First-principles data

Experimentally, Li3BiO3 (P-1) has a volume of 12.51 Å³/atom (diffraction). When the lithium bismuth oxide Li3BiO3 (No. 147) is calculated with r²SCAN+D4, the V/N is 13.6 Å³ per atom. When spinel MgSc2Te4 is calculated with r²SCAN+rVV10, the V/N is 31.3 Å³ per atom. When the Ba-Ir-Sn compound BaIr2Sn2 (No. 129) is calculated with DFT-PBE, the V/N is 23.7 Å³ per atom. When CaInI3 (Cmcm) is calculated with DFT-HSE06, the V/N is 40.9 Å³ per atom. When Sb2Te5O16F8 (No. 1) is calculated with HSE06+D3, the V/N is 12.1 Å³ per atom. When AgBiSCl2 (Cmcm) is measured, the volume is 24.02 Å³/atom (diffraction). When AgBiSCl2 (Cmcm) is calculated with vdW-DF3-opt2, the V/N is 23.8 Å³ per atom. When the actinium osmium silicide AcOsSi (No. 129) is calculated with DFT-r2SCAN, the V/N is 23.8 Å³ per atom. We ran DFT-r2SCAN on the scandium copper germanide ScCuGe2 (No. 129) and found that its V/N is 16.6 Å³ per atom.